- SnMoS2Se2 in P-6m2, No. 187: HISS calculated electronic band gap 0.62 eV
- ZrRhSb in F-43m, No. 216, ε_biax = +1% in the (110) plane: DFT (PBEsol) calculated electronic band gap 1.11 eV
- NaRb2TlBr6 in R-3, on the lattice of NaRb2TlCl6: DD-PBE0 calculated electronic band gap 3.39 eV
- Zn2SeTe in P-4m2, +1% uniaxial strain along [001]: r2SCAN meta-GGA calculated electronic band gap 1.45 eV [lab value: unstrained ZnSe0.5Te0.5 (alloy, F-43m): band gap = 2.12 eV]
- ordered Ba0.8Ca0.2Te in I4/mmm, No. 139, (110) biaxial strain, ε_∥ = +2.4%, ε_⊥ = 0: PBEsol+D3(BJ) calculated electronic band gap 1.50 eV
- NaIF in I4/mmm: DFT-LDA (remark: doubtful: the gap is so narrow that the bands may be crossed or inverted) calculated electronic band gap 0.02 eV
- tetrarooseveltite (BiAsO4): WC calculated electronic band gap 2.52 eV
- TaTiN2 in P321, No. 150: HSE06 hybrid DFT calculated electronic band gap 0.00 eV
- ordered HfS0.6SeTe0.4 in P3m1, No. 156, ε_biax = +1.5% in the (0001) plane: SOGGA calculated electronic band gap 0.00 eV
- ZrNbWPd in Immm, -2% uniaxial strain along [010]: HSEsol calculated electronic band gap 0.00 eV
- La3FeRu2Co6 in C2/m: HSE06 hybrid DFT calculated electronic band gap 0.00 eV
- La2CCl2 in P-3m1, No. 164, in the Gd2CCl2 lattice: TM calculated electronic band gap 0.18 eV
- ordered AgAlSe0.5S1.5 in C2, No. 5: PBEsol+D3 calculated electronic band gap 1.62 eV
- Ta4Nb4NiPd3 in I4mm, at 6 GPa: HSE06 hybrid DFT calculated electronic band gap 0.00 eV
- HfScCu in I4mm, No. 107: TM calculated electronic band gap 0.00 eV
- Ti2O in Pnnm, No. 58, in the Zr2O lattice: HSE06 hybrid DFT calculated electronic band gap 0.00 eV
- AuS2I in C2221, No. 20: HSE06+D3 calculated electronic band gap 1.24 eV
- MoNiAl2 in Fm-3m, No. 225, ε_biax = +2% in the (001) plane: HSE03 calculated electronic band gap 0.00 eV
- BiSbTe3 in P2/m, No. 10: DFT-LDA calculated electronic band gap 0.20 eV
- Cd3SbBrCl2 in Pm, No. 6: evGW@r²SCAN calculated electronic band gap 1.48 eV
- ordered Cd0.5Zn0.5Se in P-4m2, No. 115, (001) biaxial strain, ε_∥ = +2%, ε_⊥ = 0: TASK calculated electronic band gap 2.13 eV [lab value: unstrained Cd0.5Zn0.5Se (alloy, F-43m): band gap = 2.1 eV (experimental value quoted from Adachi's 2009 compilation)]
- Hg3S2Se in P31m, No. 157, in the Cd3S2Se lattice: HSE06 hybrid DFT calculated electronic band gap 0.29 eV
- Zr3S4Te2 in P3m1, No. 156, ε_biax = -3% in the (0001) plane: r²SCAN+D3(BJ) calculated electronic band gap 0.00 eV
- ordered Mg0.25Cd0.25Zn0.5Se0.5S0.5 in C2, No. 5: CAM-B3LYP calculated electronic band gap 5.32 eV
- BaPtSO6 in P312: HSE06 hybrid DFT calculated electronic band gap 3.84 eV
- Ag2ZnSnS4 in I-42m, No. 121, ε_biax = +0.5% in the (001) plane: HSE06 hybrid DFT calculated electronic band gap 1.38 eV
- ordered In0.5Al0.5Se in Cm, No. 8: DFT-LDA calculated electronic band gap 0.92 eV
- ordered W0.25Mo0.75S1.5Te0.5 in P3m1, No. 156: r2SCAN meta-GGA calculated electronic band gap 0.44 eV
- Zr4CuGa in I422, No. 97: HISS calculated electronic band gap 0.00 eV
- A15 Fe: PBEsol+SOC calculated electronic band gap 0.00 eV [lab value: Fe (Im-3m): band gap = 0 eV (a metal, no gap)]
- Ta3Ag2 in Fmmm, No. 69: HSE06 hybrid DFT calculated electronic band gap 0.00 eV
- LiZn2GaAl in F222, No. 22: HSE06 hybrid DFT calculated electronic band gap 0.00 eV